When Sb substituting for S in a sheet of GeS (12.5% Sb) is calculated with GGA-PBE, the work function is 4.51 eV.
When orthorhombic ordered W0.5Mo0.5Si2 (010) [Cmmm] (7.8-Å-thick slab) is calculated with GGA-PBEsol, the work function is 4.45 eV.
We ran GGA-PBEsol on orthorhombic Ag2Sr (110) [Imma] (10.1-Å-thick slab) and found that its work function is 3.20 eV.
When anti-NiAs-type niobium nitride (10-10) (10.2-Å-thick slab) is calculated with r2SCAN meta-GGA, the work function is 3.80 eV. When NbN (phase not stated) is measured, the work function is 3.92 eV.
We ran PW91 on a (10-10) slab of hexagonal gallium selenide (GaSe) [P63/mmc] (13.3-Å-thick slab) and found that its work function is 4.89 eV. When GaSe (P-6m2) is measured, the work function is 5.2 eV (ultraviolet photoemission in ultrahigh vacuum).
When monoclinic Fe3Ni2 (110) [C2/m] (3.7-Å-thick slab) is calculated with GGA-PBEsol, the work function is 4.64 eV.
We ran r2SCAN meta-GGA on AlB2Fe2 MAB phase (100) (7.2-Å-thick slab) (remark: doubtful) and found that its work function is 4.65 eV.
We ran HSEsol on a (001) film of TiSe (about 9 Å thick) (remark: doubtful: this k-mesh is coarse for a metal) and found that its work function is 3.96 eV.
When a (100) slab of tetragonal dicopper antimonide (Cu2Sb) [P4/nmm] (8.1-Å-thick slab) is calculated with GGA-PBE, the work function is 4.66 eV.
We ran GGA-PBE on rock-salt niobium monocarbide (001) (9.0-Å-thick slab) and found that its work function is 3.56 eV. As measured, NbC (Fm-3m) has a work function of 4.02 eV (298 K).
We ran GGA-PBE on rock-salt yttrium bismuthide (001) (9.4-Å-thick slab) and found that its work function is 3.77 eV.
We ran GGA-PBE on rhombohedral CrNaSe2 (11-20) [R-3m] (5.7-Å-thick slab) and found that its work function is 4.08 eV.
We ran r2SCAN meta-GGA on the (100) surface of D023 ZrAl3 [I4/mmm] (6.0 Å film) and found that its work function is 4.37 eV. In the lab, ZrAl3 (phase not stated) shows a work function of 3.31 eV (1400 K, approximate).
When a (0001)-oriented film of antimony (Sb) (≈11 Å thick, Sb → Sn substitution at the outermost Sb sites) is calculated with GGA-PBE, the work function is 4.52 eV.
We ran GGA-PBEsol on a (11-20) slab of rhombohedral copper chromium disulfide (CuCrS2) [R3m] (5.2-Å-thick slab) and found that its work function is 4.98 eV.
When α-cobalt (0001) [P63/mmc] (5.9-Å-thick slab) is calculated with GGA-PBE, the work function is 3.75 eV. Experimentally, it has a work function of 5.1 eV (hcp, (0001) face, 300 K, photoemission).